Simulation summary

| Crystal | Symmetry | System | Theory | Remark | Result | experiment |
|---|---|---|---|---|---|---|
| orthorhombic Cs<sub>2</sub>ZnCl<sub>3</sub>F<sub>2</sub> | Amm2, #38 | - | SevenNet-l3i5 (machine-learned potential) | - | volume per atom 29.4 Å³/atom | - |
| tetragonal Mg<sub>2</sub>Sc<sub>2</sub>Pd<sub>5</sub>Pt<sub>7</sub> | I-42m, #121 | - | r2SCAN meta-GGA | - | DOS within ~0.4 eV of E<sub>F</sub> 0.767 states/eV per atom; E<sub>mix</sub> (ref. MgScPd<sub>6</sub> and MgScPt<sub>6</sub>, both P4/mmm) -5.629 meV atom⁻¹ | - |
| Mg4N2HF | Imma | - | optB88-vdW | doubtful: it includes the strain energy of another functional's geometry | E<sub>mix</sub> (ref. Mg<sub>2</sub>NF and Mg<sub>2</sub>NH, both Fd-3m) 3.743 meV atom⁻¹ | - |
| ZrTi5C6 | P-3m1 | B substituting for C (site 1 of 3), 1 in 24 | r²SCAN+rVV10 | - | substitutional energy 1.43 eV | - |
| CsPbBr3 | Cmcm | - | r²SCAN+rVV10 | - | computed largest E<sub>g</sub> near the Fermi energy 3.055 eV; computed occupied-unoccupied gap 3.055 eV | - |
| MgCoGe | P4/nmm | - | DFT (PBEsol) | - | DOS within ~0.2 eV of E<sub>F</sub> 0.600 states/eV per atom | - |
| tetragonal AgCu<sub>7</sub> | I4/mmm, #139 | (100) surface, film 9.1 angstroms in thickness | HSE06 hybrid DFT | doubtful: it includes the strain energy of another functional's geometry | surface energy γ 1.25 J/m² | - |
| Y2NiIn | P4/mmm | - | HSE06 hybrid DFT | doubtful | avg. Fermi velocity v<sub>F</sub> 6.349 10⁵ m/s | - |
| orthorhombic Mg<sub>2</sub>GeO<sub>4</sub> | Pbam, #55 | - | HSE06 hybrid DFT | - | volume per atom 9.7 Å³/atom | Mg2GeO4 (Fd-3m): volume 10.01 Å³/atom (diffraction) |
| hexagonal MgPbSSe | P-6m2, #187 | Te atom occupying a S lattice site (next to 6 Mg), site fraction 1/8 | r2SCAN meta-GGA | - | lattice parameter a 3.998 angstrom; unit cell dimension c 13.97 angstrom; mean distance between the dopant and its 6 nearest neighbours 2.900 angstrom; lattice volume change on a per-atom basis 2.603 % | - |
| tetragonal ZrTaIr<sub>2</sub> | P4/mmm, #123 | Co atom occupying an Ir lattice site, site fraction 1/16 | rMS-RPBEl | doubtful: it includes the strain energy of another functional's geometry | substitutional energy 1.08 eV | - |
| orthorhombic In<sub>2</sub>AlGa<sub>2</sub>P<sub>3</sub>S<sub>3</sub> | Pmm2, #25 | - | TASK | - | electron effective mass 0.30 m0 | - |
| tetragonal Y<sub>3</sub>Pd<sub>12</sub>Bi | P4/mmm, #123 | neutral Pd-site vacancy (site 5 of 5), periodic cell with 32 atoms | DFT (PBEsol) | - | DOS within ~0.4 eV of E<sub>F</sub> 0.456 states/eV per atom | - |
| orthorhombic TiB | Pnma, #62 | Pb atom occupying a Ti lattice site, doped with 6.25% lead | r2SCAN meta-GGA | - | lattice parameter a 6.151 angstrom; b-axis lattice constant 3.057 angstrom; unit cell dimension c 4.600 angstrom; mean distance between the dopant and its 7 nearest neighbours 2.560 angstrom; lattice volume change on a per-atom basis 2.086 % | - |
| monoclinic Rb<sub>3</sub>K<sub>3</sub>Cd<sub>6</sub>As<sub>4</sub>P<sub>2</sub> | C2/m, #12 | - | r2SCAN meta-GGA | - | enthalpy of formation -0.51 eV/atom | - |
| rhombohedral Cu<sub>6</sub>Al | R-3m, #166 | (10-11) surface, film 11.2 angstroms in thickness | DFT (PBEsol) | - | DOS within ~0.2 eV of E<sub>F</sub> 0.341 states/eV per atom | - |
| monoclinic Sr<sub>2</sub>ZnPBi | P2<sub>1</sub>/m, #11 | (010) surface, film 6.7 angstroms in thickness | HISS+SOC | - | EA 2.85 eV | - |
| cubic Ta<sub>3</sub>Ir | Pm-3n, #223 | - | mBEEF | - | DOS within ~0.4 eV of E<sub>F</sub> 0.529 states/eV per atom | - |
| Ga2NP | Cm | (010) surface, 7.0 Å film | HSE06 hybrid DFT | - | average distance from each atom to its closest neighbor 2.002 angstrom; slab thickness d between the centres of the outermost atoms 6.424 angstrom; separation of the closest pair of atoms 1.849 angstrom | - |
| Cu3Au-type VPt<sub>3</sub> | - | - | MEAM (force field) | - | volume per atom 14.4 Å³/atom | volume 14.59 Å³/atom (diffraction) |
| cubic FeSeS | P2<sub>1</sub>3, #198 | (001) surface, film 13.8 angstroms in thickness | r²SCAN+rVV10 | - | computed bandgap 0.82 eV | - |
| triclinic Ta<sub>4</sub>VMoC<sub>4</sub> | P-1, #2 | - | r²SCAN+SOC | - | DOS within ~0.4 eV of E<sub>F</sub> 0.539 states/eV per atom | - |
| Zn3In | Cmcm | (010) surface, 12.6 Å film | r2SCAN meta-GGA | - | DOS within ~0.2 eV of E<sub>F</sub> 0.307 states/eV per atom | - |
| InGaZnO4 | Cmcm | H substituting for O (3-fold site), 4.17% H | HSE06 hybrid DFT | - | computed largest E<sub>g</sub> near the Fermi energy 2.834 eV; computed occupied-unoccupied gap 0.000 eV | undoped InGaZnO4 (R-3m): band gap 3.27 eV (powder, optical gap) |